Computed values

According to r²SCAN+rVV10, GdHBr (space group #166) has a max. atomic moment of 6.90 μ_B, a magnetisation μ0M of 0.00 T, an absolute DOS spin polarization at EF of 0.0 % and a magnetic energy difference ΔE = E_other − EFM (lowest-energy other order) of -29 meV per magnetic atom.
According to r²SCAN, Y2FeAl3 (space group #166) has a max. atomic moment of 2.86 μ_B, a magnetisation μ0M of 0.27 T, an absolute DOS spin polarization at EF of 19 % and a magnetic energy difference ΔE = E_other − EFM (lowest-energy other order) of 15 meV per magnetic atom.
According to GGA-PBE, B2 LuMg (space group #221) has a formation energy per atom of -0.04 eV atom⁻¹.
According to r²SCAN, half-Heusler MnPdSb (space group F-43m) has a formation energy per atom of -0.24 eV atom⁻¹.
According to r²SCAN+U, LiV2O5 (space group #12) has a calculated direct band gap of 0.51 eV.
According to r²SCAN, NaNiSn (space group #63) has a cell volume per atom of 21.1 A^3/atom.
At the r²SCAN+rVV10 level, SrPdIn (space group #62) shows a formation energy per atom of -0.71 eV atom⁻¹.
At the r²SCAN level, Rb2PbCl6 (space group Fm-3m) shows a mass per unit volume of 3.60 g/cc, a signed distance to the hull of all other phases (positive above) of -48 meV per atom and an energy of cohesion of 2.91 eV atom⁻¹.
According to HSE, InBS3 (space group #167) has a calculated energy band gap of 1.46 eV.
According to r²SCAN+U, Sr4MnO5 (space group #160) has a mass per unit volume of 4.85 g/cc and a signed distance to the hull of all other phases (positive above) of 71 meV per atom.
According to r²SCAN, Zr6NiSn2 (space group P-62m) has a mass per unit volume of 7.23 g/cc, a signed distance to the hull of all other phases (positive above) of -6 meV per atom, an energy of cohesion of 5.52 eV atom⁻¹ and a D(EF) of 0.82 per eV per atom.
According to r²SCAN, InTaO3 (space group #227) has a magnetic moment of 0.00 Bohr magnetons per atom.
According to r²SCAN, NaLiBa2F6 (space group #14) has a signed distance to the hull of all other phases (positive above) of 39 meV per atom.
At the r²SCAN level, Co2ZrAl (space group #225) shows a max. atomic moment of 1.26 μ_B, a magnetisation μ0M of 0.00 T, an absolute DOS spin polarization at EF of 0.0 % and a magnetic energy difference ΔE = E_other − EFM (lowest-energy other order) of -52 meV per magnetic atom. In the lab, it shows a saturation moment per atom of 0.1975 μB.
At the GGA-PBEsol level, CaNi2Si (space group #51) (remark: the magnetic order is undecided) shows a max. atomic moment of 0.52 μ_B, a magnetisation μ0M of 0.15 T, an absolute DOS spin polarization at EF of 60 % and a magnetic energy difference ΔE = E_other − EFM (lowest-energy other order) of 0.0 meV per magnetic atom.
At the GGA-PBE level, Rb4SiS4 (space group #114) shows a formation energy per atom of -1.11 eV atom⁻¹.
According to HSE, NaMgAs (space group #129) has a calculated direct band gap of 1.76 eV, a mass per unit volume of 2.95 g/cc and a signed distance to the hull of all other phases (positive above) of -95 meV per atom.
According to r²SCAN, W6Ni16Be7 (space group #225) has a cell volume per atom of 10.6 A^3/atom.
At the GGA-PBE level, CsPaO3 (space group Pm-3m) shows a mass per unit volume of 7.75 g/cc, a signed distance to the hull of all other phases (positive above) of -227 meV per atom and an energy of cohesion of 6.45 eV atom⁻¹.
According to r²SCAN+D4, XeO3 (space group #62) has a mass per unit volume of 4.09 g/cc and a signed distance to the hull of all other phases (positive above) of 1098 meV per atom. Experimentally, XeO3 (orthorhombic, P212121) has a density of 4.55 g/cm³ (298 K).
According to an optimally tuned hybrid with spin-orbit coupling, LuOBr (space group #129) has a calculated energy band gap of 6.73 eV.
At the r²SCAN level, UOs2B2 (space group I4/mmm) shows an elastic shear modulus of 102 GPa and a modulus of elasticity of 233 GPa.
At the r²SCAN+U+rVV10 level, AgPdMoCl6 (space group #18) shows a magnetic moment of 0.00 Bohr magnetons per atom.
At the HSEsol level, AgCd2InS4 (space group Cm) shows a calculated direct band gap of 1.19 eV, a mass per unit volume of 4.93 g/cc and a signed distance to the hull of all other phases (positive above) of 24 meV per atom.